How well do first-principles methods describe KCrP2S7 (C2)?

Volume: calculated: PET-OMat-S (machine-learned potential) 25.08 Å³/atom; DFT (PBE) 25.15 Å³/atom; r2SCAN meta-GGA 24.04 Å³/atom | experiment: 23.16 Å³/atom (diffraction)